Within DFT (PBEsol), a sheet of MoSeTe (remark: doubtful) is found to have an ionization energy of 4.85 eV.
Within DFT (PBEsol), zinc-blende HfN is found to have a volume of 14.4 Å³ per atom. Experimentally, HfN (Fm-3m) has a volume of 11.53 Å³/atom (diffraction).
Fe8Mo3Ti (P3m1, trigonal) (-1.5% uniaxial strain along [0001]) was studied in DFT-LDA, where its lattice constant a equals 4.617 Å, its lattice constant c equals 7.341 Å, its density equals 9.589 g/cm³, its mean distance to the nearest neighbour equals 2.379 Å, its shortest distance from Mo to its first shell of neighbours equals 2.659 Å and its longest distance from Mo to its first shell of neighbours equals 2.843 Å.
ordered RuSn0.75Si0.25 (R3, rhombohedral) was studied in PET-MAD-S 1.6 (machine-learned potential), where its volume equals 16.3 Å³ per atom.
Within PW91, Ti3CN2 (P-3m1, trigonal) is found to have a density of states within about 0.4 eV of the Fermi level of 0.343 states/eV per atom.
Within DFT (PBEsol), TiO2 (P42/mnm) (on the lattice of SnO2) is found to have a mean distance to the nearest neighbour of 2.056 Å and a mean distance from the Ti site to its 6 nearest neighbours of 2.069 Å.
Within DFT-LDA, AlB3P4 (P-43m, cubic) (+3% uniaxial strain along [111]) is found to have an electron effective mass of 0.43 electron masses.
Al2TaTi (P3m1, trigonal) was studied in DFT (PBEsol), where its density of states within about 0.4 eV of the Fermi level equals 0.839 states/eV per atom.
Within revPBE+D3(BJ), ordered Mg0.5Cd0.25Zn0.25O (Pm, monoclinic) (+1.6% biaxial strain in the (001) plane, other dimensions held) is found to have a hole mass (harmonic mean over directions) of 0.866 m_e.
Within DFT (PBEsol), GaAuS2 (P3m1, trigonal) is found to have a lattice constant c of 6.577 Å.
B2NP (Pmm2, orthorhombic) (at 0.5 GPa) was studied in rev-vdW-DF2, where its lattice constant a equals 2.830 Å, its lattice constant b equals 6.895 Å, its lattice constant c equals 5.049 Å, its density equals 2.245 g/cm³, its mean distance to the nearest neighbour equals 1.563 Å and its shortest distance from B to its first shell of neighbours equals 1.458 Å.
Within DFT (PBEsol), AlY3P4 (Pm-3m, cubic) (remark: without LO-TO splitting) is found to have a highest zone-center phonon of 314 cm⁻¹.
Within PBEsol+D3(BJ), MgZn3S4 (P3m1) (+3% biaxial strain in the (0001) plane, other dimensions held) is found to have a theoretical smallest direct gap of 2.033 eV. Experiment gives Zn0.75Mg0.25S (alloy, P63mc) a band gap of 3.95 eV (film, 300 K, optical transmission).
Within DFT (PBE), Ni2Pt5CoFe2 (P4mm, tetragonal) is found to have a lattice constant a of 2.713 Å, a lattice constant c of 18.55 Å, a density of 15.37 g/cm³, a mean distance to the nearest neighbour of 2.661 Å, a shortest distance from Pt to its first shell of neighbours of 2.635 Å and a longest distance from Pt to its first shell of neighbours of 2.713 Å.
GeSb2S4 (R3m) (+3% uniaxial strain along [11-20]) was studied in rev-vdW-DF2, where its mean transverse strain equals -1.017 %.
Within DFT (PBE), Ru10MnMo5B4 (P4/m, tetragonal) is found to have a theoretical gap between filled and empty bands at the mesh's k-points, which can be wider than the band gap (0 if under 0.1 eV) of 0.00 eV.
InGaPAs (Pmn21) (-1% biaxial strain in the (001) plane) was studied in DFT (PBE), where its lattice constant a equals 4.098 Å, its lattice constant b equals 8.186 Å, its lattice constant c equals 5.902 Å, its density equals 4.871 g/cm³, its mean distance to the nearest neighbour equals 2.448 Å and its shortest distance from As to its first shell of neighbours equals 2.486 Å.
Within DFT (PBE), ZnSiO3 (Cm, monoclinic) is found to have a formation energy of -1.95 eV per atom. Experimentally, ZnSiO3 (phase not stated) has a formation enthalpy of -1260 kJ/mol (298 K).
Within PET-OMat-S (machine-learned potential), Pt6GeSi2 (P-62m, hexagonal) (+2% biaxial strain in the (0001) plane) is found to have an energy relative to the unstrained cell of 3.537 meV/atom and a mean in-plane stress, positive in tension of 2.096 GPa.
Within MACE-MPA-0 (machine-learned potential), PdNiGe (P63/mmc) is found to have a formation energy of -0.24 eV per atom.
Within DFT (PBE), PbSi2C2Sn (P3m1, trigonal) (remark: doubtful: it includes the strain energy of another functional's geometry) is found to have a formation energy of 0.11 eV per atom.
Within DFT (PBEsol), MgHfSi2O7 (C2) (-1.2% biaxial strain in the (010) plane) is found to have an electron effective mass of 0.70 electron masses.
TiPbO3 (R3m, rhombohedral) was studied in SevenNet-l3i5+D3(BJ) (machine-learned potential), where its volume equals 12.6 Å³ per atom. Experiment gives TiPbO3 (P4mm) a volume of 12.62 Å³/atom (298 K, diffraction).
Cs2SnGeBr6 (P4/m) was studied in MACE-MPA-0 (machine-learned potential) (remark: without LO-TO splitting), where its highest zone-center phonon equals 172 cm⁻¹.
Within PET-OMat-S (machine-learned potential), ZnNi3N (Pm-3m, cubic) is found to have a lowest optical phonon at the zone centre (negative if imaginary) of 141.2 cm⁻¹.
Within rev-vdW-DF2, Ti3S2Se2Te2 (C2/m, monoclinic) is found to have a density of states within about 0.2 eV of the Fermi level of 0.368 states/eV per atom.
Ge2SnC3 (P3m1, trigonal) was studied in DFT-LDA, where its volume equals 13.2 Å³ per atom.
FeCuBaYO5 (P4mm, tetragonal) was studied in DFT-LDA, where its magnetic moment equals 0.50 μB per atom.
ordered Zr0.5Hf0.5O2 (Pmmn, orthorhombic) (on the lattice of ZrTiO4) was studied in r2SCAN meta-GGA, where its mean distance to the nearest neighbour equals 2.042 Å and its mean distance from the Hf site to its 4 nearest neighbours equals 2.037 Å.
Within GFN1-xTB (tight binding), GaB5As6 (Pmm2, orthorhombic) (-2% uniaxial strain along [001]) is found to have an energy relative to the unstrained cell of 3.338 meV/atom and a uniaxial stress, positive in tension of -3.619 GPa.
Within r2SCAN meta-GGA, a 2D form of ordered W0.5Mo0.5O3 (-1% biaxial strain in its plane) (remark: doubtful) is found to have an electron affinity of 7.68 eV.
SnZrPb2O6 (I4mm, tetragonal) was studied in MS2 (remark: doubtful: it includes the strain energy of another functional's geometry), where its energy relative to the Pmm2 order equals -12.96 meV/atom.